Ba5SeS3Te (Imm2) | hybrid DFT (HSE06) | average volume per atom: 35.7 Å^3/atom
stillwellite-type strontium borophosphate | DFT (r2SCAN) | average volume per atom: 11.6 Å^3/atom; vs measured: volume 11.75 Å³/atom (diffraction)
ScGeSe (P4/nmm) | DFT (PBEsol) | average volume per atom: 18.9 Å^3/atom
Sc₂Mn₂Ga₂C (C2/m) | DFT (r2SCAN) | average volume per atom: 14.4 Å^3/atom